Simulation summary

[r²SCAN+rVV10] AgGaSnS4 in I-4: volume = 23.2 Å³/atom
[r2SCAN meta-GGA] tetragonal Cu2MgGeTe4 in I-42m: volume = 28.5 Å³/atom
[r2SCAN meta-GGA] hexagonal Y3Rh2Au3 in P-62m: volume = 20.7 Å³/atom
[r2SCAN meta-GGA] Y3InN2 in P63/mmc: volume = 18.9 Å³/atom
[r2SCAN meta-GGA] beta-Ca2SiO4 in P21/c: volume = 12.3 Å³/atom; vs experiment: volume = 12.24 Å³/atom (diffraction)
[r²SCAN+rVV10] cubic MnNi6As in Fm-3m: volume = 11.1 Å³/atom
[r2SCAN meta-GGA] CdMnSn2O6 in R3: volume = 12.5 Å³/atom
[r2SCAN meta-GGA] CoNi2Sn4 in C2/m: volume = 17.6 Å³/atom